Formula & Symmetry & System & Theory & Result & expt. \\
\hline
Tl3PS4 & I-43m & - & HSE06 & calculated band gap E$_g$ 2.41 eV & Tl3PS4 (Pnma): band gap = 2.2 eV (from P K emission and absorption edges, error 0.3 eV, X-ray emission and absorption) \\
Ba2 H6 Mg1 & P$\bar{3}$m1, No. 164 & start: HSE06 & derived from G₀W₀@HSE06 & one-shot GW bandgap correction ΔE$_g$ on top of HSE06 1.23 eV & - \\
Cr2 O8 Pb1 & P$\bar{3}$m1, No. 164 & - & r2SCAN+rVV10 & crystal density 4.83 g/cm^3; energy above the lowest-energy combination of other phases 142 meV per atom; energy of cohesion 4.50 eV per atom & - \\
gamma-LiBO$_2$ & - & gap: G0W0, wavelength: 589, thickness: 500 & r2SCAN & calculated Kane energy E$_P$ of the lowest direct interband transition 0.00 eV & - \\
Au1 In7 Sr2 & P4mm, No. 99 & - & r2SCAN & calculated band gap E$_g$ 0.00 eV & - \\
Br3 Cl3 Cs4 Rb2 & I4/mmm, No. 139 & - & r2SCAN+rVV10 & net magnetization 0.00 μB/atom & - \\
F6 Mn1 Na1 Ti1 & P321, No. 150 & - & r2SCAN & crystal density 3.43 g/cm^3; energy above the lowest-energy combination of other phases 16 meV per atom; energy of cohesion 4.85 eV per atom & - \\
Cu1 Ni1 O2 & C2/m, No. 12 & - & r2SCAN+U & calculated direct band gap 0.64 eV & - \\
Ba1 Ge1 Hg1 S4 & Ama2, No. 40 & - & HSE06 & calculated direct band gap 2.99 eV & - \\
dhcp Nd & P6$_3$/mmc, No. 194 & - & r2SCAN & heat of formation 0.00 eV per atom & - \\
H1 I1 O1 Pb1 & Pnma, No. 62 & - & r2SCAN+rVV10 & volume per atom 21.4 Å³ per atom & volume = 21.56 Å³/atom (diffraction) \\
marcasite-type OsAs$_2$ & - & - & PBE & volume per atom 17.4 Å³ per atom & volume = 16.82 Å³/atom (diffraction) \\
Bi1 Ir1 Te1 & Pmn2$_1$, No. 31 & - & r2SCAN & net magnetization 0.00 μB/atom & - \\
B1 Ba1 H3 O4 & P2$_1$, No. 4 & - & r2SCAN+rVV10 & shear modulus μ 39 GPa; Young modulus 96 GPa & - \\
Cu1 F4 Mn1 & P2/c, No. 13 & - & r2SCAN+U & calculated band gap E$_g$ 0.95 eV & - \\
Cu1 Li2 O4 Sc1 & I$\bar{4}$m2, No. 119 & - & r2SCAN & crystal density 4.22 g/cm^3; energy of cohesion 5.03 eV per atom & - \\